First-principles data

r2SCAN predicts that a Bi substitutional on Si in ε-FeSi-type nickel monosilicide (1 in every 16 substituted) has an average DOS within approximately ±0.4 eV of the Fermi level of 0.317 states/eV per atom.
BEEF-vdW gives a neutral Cr vacancy (site 1 of 3) in Cr3HfTi2N6 (P3m1) (48-atom cell) an average DOS within approximately ±0.4 eV of the Fermi level of 0.374 states/eV per atom, a spin polarization near EF of 10.22 %, a total magnetic moment per cell of 27.25 Bohr magnetons and a maximum spin magnetic moment on a single atom of 2.610 Bohr magnetons.
HSE06 gives a neutral Ga-on-La antisite defect in La3CoGa3Ge2 (P31m) (calculated in a cell of 27 atoms) an average DOS within approximately ±0.4 eV of the Fermi level of 0.326 states/eV per atom, a spin polarization near EF of 16.92 %, a total magnetic moment per cell of 3.002 Bohr magnetons and a maximum spin magnetic moment on a single atom of 1.730 Bohr magnetons.
r2SCAN predicts that the neutral Tl self-interstitial in FrTl2In (P2_1/m) (calculated in a cell of 32 atoms) has an average DOS within approximately ±0.4 eV of the Fermi level of 0.439 states/eV per atom.
rev-vdW-DF2 gives a neutral Bi-on-Sn antisite defect (site 1 of 2) in Pd12Sn3Bi (P4/mmm) (calculated in a cell of 32 atoms) an average DOS within approximately ±0.4 eV of the Fermi level of 0.382 states/eV per atom.
PBEsol predicts that La2Ag3CuAl4 (P-4m2) has an average DOS within approximately ±0.4 eV of the Fermi level of 0.651 states/eV per atom.
PBEsol predicts that a neutral Pd-on-In antisite defect in CrPd6In (P4/mmm) (calculated in a cell of 32 atoms) has an average DOS within approximately ±0.4 eV of the Fermi level of 1.042 states/eV per atom, a total magnetic moment per cell of 0.000 Bohr magnetons and a maximum spin magnetic moment on a single atom of 2.848 Bohr magnetons.
In the lab, VAu4 (I4/m) shows an ordered moment of 1 μB (for V, pulsed-field magnetization). LDA gives VAu4 (Fmmm) an average DOS within approximately ±0.4 eV of the Fermi level of 0.708 states/eV per atom and a maximum spin magnetic moment on a single atom of 1.420 Bohr magnetons.
optPBE-vdW gives TiRu5Si4 (P4/mmm) an average DOS within approximately ±0.4 eV of the Fermi level of 0.275 states/eV per atom.
PBEsol gives ScCu2O4 (C2/c) (remark: doubtful: it relaxed to a cell whose proportions differ from the given one's by over 8%) an average DOS within approximately ±0.4 eV of the Fermi level of 0.413 states/eV per atom, a spin polarization near EF of 27.72 % and a maximum spin magnetic moment on a single atom of 0.227 Bohr magnetons.
PBEsol predicts that a W substitutional on Mo in D019 MoCo3 (25% W-doped) has an average DOS within approximately ±0.4 eV of the Fermi level of 0.889 states/eV per atom, a spin polarization near EF of -2.28 %, a total magnetic moment per cell of 2.982 Bohr magnetons and a maximum spin magnetic moment on a single atom of 0.316 Bohr magnetons.
r2SCAN gives La4Rh3 (I-43d) (remark: doubtful: the average over energy may be far from the value at the Fermi level itself, and can even change the other way) an average DOS within approximately ±0.4 eV of the Fermi level of 0.554 states/eV per atom.
SCAN+rVV10 predicts that an Ir substitutional on Nb in A15 Nb3Au (1 in every 24 substituted) has an average DOS within approximately ±0.4 eV of the Fermi level of 1.051 states/eV per atom.
optB88-vdW predicts that the neutral C self-interstitial in Hf3TaAl2C2 (P3m1) (calculated in a cell of 32 atoms) has an average DOS within approximately ±0.4 eV of the Fermi level of 0.332 states/eV per atom.
HSE06 predicts that a neutral vacant Ge site (9-fold site) in Y2Ge3 (Immm) (calculated in a cell of 25 atoms) has an average DOS within approximately ±0.4 eV of the Fermi level of 0.296 states/eV per atom.
MS0 predicts that a Ga substitutional on Nb in diniobium carbide (Nb2C) (P-3m1) (1 in every 18 substituted) has an average DOS within approximately ±0.4 eV of the Fermi level of 0.405 states/eV per atom.
r2SCAN+rVV10 gives a neutral Pt interstitial in TiPtS4 (P-3m1) (24-atom cell) an average DOS within approximately ±0.4 eV of the Fermi level of 0.324 states/eV per atom.
r2SCAN predicts that Hf2GaAl3 (R-3m) has an average DOS within approximately ±0.4 eV of the Fermi level of 0.321 states/eV per atom.
vdW-DF3-opt1 gives Zr2TiNb3N6 (P3m1) an average DOS within approximately ±0.4 eV of the Fermi level of 0.361 states/eV per atom.
SOGGA gives Ti3IrO (I4/mcm) an average DOS within approximately ±0.4 eV of the Fermi level of 0.793 states/eV per atom.
HSE06 gives W2Mo4RuIr (Pmmm) an average DOS within approximately ±0.4 eV of the Fermi level of 0.785 states/eV per atom, a shear modulus (VRH average) of 130.2 GPa, a Hill Young's modulus EH of 344.0 GPa, a ν_VRH of 0.321, an aggregate compressional wave velocity VP of 5.875 km/s and an isotropic aggregate VS of 3.014 km/s.
PBEsol gives As substituting for Ru (site 2 of 2) in 9R-BaRuO3 (R-3m) (1 in 6) an average DOS within approximately ±0.4 eV of the Fermi level of 0.540 states/eV per atom.
r2SCAN-L gives a neutral vacant Ni site (11-fold site) in Ni8InSn2 (Immm) (calculated in a cell of 33 atoms) an average DOS within approximately ±0.4 eV of the Fermi level of 0.932 states/eV per atom.
PBEsol gives a Sc substitutional on Y in SrY2Sn9 (P4/mmm) (1 in every 4 substituted) an average DOS within approximately ±0.4 eV of the Fermi level of 0.476 states/eV per atom.
r2SCAN gives Ti2Fe2CoIrIn2 (P-4m2) an average DOS within approximately ±0.4 eV of the Fermi level of 0.345 states/eV per atom and a TiFeIrIn–TiFeCoIn mixing energy (F-43m endmembers as reference) of 5.114 meV per atom.
rVV10 gives an Y substitutional on Ir in D019 MoIr3 (1 in every 18 substituted) an average DOS within approximately ±0.4 eV of the Fermi level of 0.733 states/eV per atom.
SCAN+rVV10 gives a Co substitutional on Rh in Mg3Rh3In (R-3m) (8.33% Co-doped) an average DOS within approximately ±0.4 eV of the Fermi level of 0.381 states/eV per atom.
r2SCAN gives Ga4Al4N5As3 (Cm) an average DOS within approximately ±0.4 eV of the Fermi level of 0.053 states/eV per atom.
r2SCAN+D3(BJ)+SOC gives Nb7Ru (I4/mmm) an average DOS within approximately ±0.4 eV of the Fermi level of 0.860 states/eV per atom.
N12 predicts that a Nb substitutional on Ni in L12 Ni3Fe (Pm-3m) (1 in every 24 substituted) has an average DOS within approximately ±0.4 eV of the Fermi level of 1.042 states/eV per atom, a spin polarization near EF of -56.77 %, a total magnetic moment per cell of 32.77 Bohr magnetons and a maximum spin magnetic moment on a single atom of 2.726 Bohr magnetons.
LDA gives a Pb substitutional on Sb in LaNiSb (P6_3/mmc) (1 in every 8 substituted) an average DOS within approximately ±0.4 eV of the Fermi level of 0.635 states/eV per atom.
r2SCAN predicts that Pb substituting for Ti in Ti2AlN (P63/mmc) (6.25% Pb) has an average DOS within approximately ±0.4 eV of the Fermi level of 0.419 states/eV per atom.